Calculated properties

Calculations on C11b Cr₂Al (+2% [100] uniaxial strain, lateral dimensions fixed) with r²SCAN (remark: without LO-TO splitting) yield a highest Γ-point phonon frequency of 395 1/cm.
Calculations on VSTe [#166] with vdW-DF-cx yield a N(E) within ~0.2 eV of E_F of 0.844 states/eV per atom, a spin polarization ratio near the Fermi energy of 66.31 % and a maximum local spin moment of 1.238 μB.
Calculations on ordered Ba₀.₅Ca₀.₅S [#166] (-0.8% (0001) biaxial strain) with r²SCAN (remark: without LO-TO splitting) yield a highest Γ-point phonon frequency of 254 1/cm.
Calculations on CaRu₂SiGe [#107] (constrained to the CaCo₂SiGe lattice) with r²SCAN yield an out-of-plane (c-axis) ρλ product of 13.05 10⁻¹⁶ Ω m².
Calculations on BeZn4Se3Te2 [Imm2] with optB88-vdW+U yield a conduction-band effective mass of 0.13 mₑ.
Calculations on CsInBr₃ [#44] (-1.5% (001) biaxial strain) with PBEsol yield a strain energy per atom of 1.203 meV/atom and a mean in-plane stress (negative in compression) of -0.310 GPa.
With MACE-MPA-0 (machine-learned potential), we obtain for MgZnSn₂As₄ [#82] a lowest ω_opt(Γ) (< 0 if imaginary) of 58.37 1/cm.
With HSE06, we obtain for BeHg₃S₄ [#121] (+0.5% (001) biaxial strain) a theoretical electronic band gap of 1.38 eV.
Calculations on AgCd₂InS₄ [#121] with r²SCAN+D3(BJ) yield a theoretical smallest direct gap of 1.139 eV.
Calculations on MoCu₃ [#194] with AM05 yield an E_f of 0.35 eV/atom.
Calculations on PSI [C2/m] with DSH yield a theoretical electronic band gap of 1.63 eV.
With PBEsol, we obtain for Ca₂VO₄ [#227] a total magnetic moment per atom of 0.14 μ_B/atom.
With PBEsol, we obtain for Cu₄Sn₂Se₃STe₂ [#1] a mass density of 5.923 g/cm3, an average distance from each atom to its closest neighbor of 2.389 Å, a unit cell dimension a of 6.706 Å, a length of lattice vector b of 6.981 Å, a c of 6.998 Å and a mean distance between the copper site and the 4 closest atoms of 2.411 Å.
With PBEsol on HSE06 bands + spin-orbit coupling, we obtain for ordered CaSe₀.₅Te₀.₅ [#123] a direction-averaged μ_e at 300 K of 63.05 cm2/V·s, an electron mobility perpendicular to the c axis at 300 K of 74.30 cm2/V·s, a c-axis component of the electron mobility tensor at 300 K of 40.56 cm2/V·s, a hole mobility μ_h at 300 K (averaged over directions) of 50.57 cm2/V·s, a 300 K ab-plane hole mobility μ_h of 57.69 cm2/V·s and a c-axis hole mobility at 300 K of 36.33 cm2/V·s.
With r²SCAN, we obtain for BaZnOSe [#186] a m_h* (harmonic average over directions) of 0.465 mₑ.
Calculations on YLi₄Ag [#216] with PET-OMat-S (machine-learned potential) (remark: without LO-TO splitting) yield a highest Γ-point phonon frequency of 515 1/cm.
Calculations on SrBaSSe [#160] with PBEsol yield a theoretical electronic band gap of 1.92 eV.
Calculations on Ru₂O₃ [#15] with HSE06 yield a theoretical electronic band gap of 0.00 eV.
Calculations on ordered Zr₀.₅Ti₀.₅Br₄ [#3] (constrained to the HfZrBr₈ lattice) with optB88-vdW yield a theoretical electronic band gap of 1.73 eV.
With HSE03, we obtain for TiTaSb [#139] a volume of 19.3 A^3/atom.
With HSE06, we obtain for MgAlIn2 [I-4m2] (+1.5% biaxial strain in the (001) plane) (remark: without LO-TO splitting) a highest Γ-point phonon frequency of 191 1/cm.
Calculations on CaMg3La2 [P4/mmm] with optPBE-vdW yield a volume of 31.2 A^3/atom.
Calculations on MgVN₂ [#166] with r²SCAN yield a unit cell dimension a of 2.903 Å, a c of 14.96 Å, a mass density of 4.711 g/cm3 and an average distance from each atom to its closest neighbor of 2.062 Å.
Calculations on AgAlSiS₄ [#82] (+1% equibiaxial strain in (001), other strain components zero) with r²SCAN yield an average distance from each atom to its closest neighbor of 2.218 Å, a shortest bond length from Si to its first coordination sphere of 2.137 Å and a largest Si–ligand distance in the first coordination shell of 2.137 Å.
With PBEsol, we obtain for shcherbinaite (V₂O₅) (shear strain of +2.25% between the [010] and [100] directions) (remark: without LO-TO splitting) a highest Γ-point phonon frequency of 1032 1/cm. In the lab, unstrained V2O5 (layered V2O5 (PDF 41-1426), Pmmn) shows a highest zone-centre phonon of 996 cm⁻¹ (powder, operando Raman spectroscopy).
With r²SCAN, we obtain for Ta2W4Ti [R-3m] an electrical resistivity at 300 K of 14.4 μΩ-cm.
Calculations on KNaO [#129] with PBEsol yield a static ε_r of 14.9.
Calculations on cubic Na3Sb [Fm-3m] (+0.5% uniaxial strain along [001]) with vdW-DF-cx yield a theoretical smallest direct gap of 0.490 eV. In experiments on Na3Sb (hexagonal, P63/mmc), the band gap is 1.1 eV (n-type photocathode).
With r²SCAN+D3(BJ), we obtain for La₂Y₂PSbBi₂ [#10] a N(E) within ~0.4 eV of E_F of 0.152 states/eV per atom and an alloy formation enthalpy from the P2/m parent compounds La₄PSbBi₂ and Y₄PSbBi₂ of 24.14 meV/atom.
Calculations on perovskite MgGeO₃ with DD-r²SCANH yield a theoretical electronic band gap of 6.38 eV. In the lab, MgGeO3 (Pbca) shows an optical gap of 5.68 eV (polycrystal, 295 K, diffuse reflectance).
Calculations on TiNbRu₃Ag [#38] with MACE-MPA-0 (machine-learned potential) yield an E_f of -0.17 eV/atom.
Calculations on SiGe [Amm2] with Tersoff (force field) (remark: without LO-TO splitting) yield a highest Γ-point phonon frequency of 497 1/cm. Experimentally, Si0.5Ge0.5 (diamond-type random alloy, Fd-3m) has a highest zone-centre phonon of 490 cm⁻¹ (film, 300 K, Raman scattering).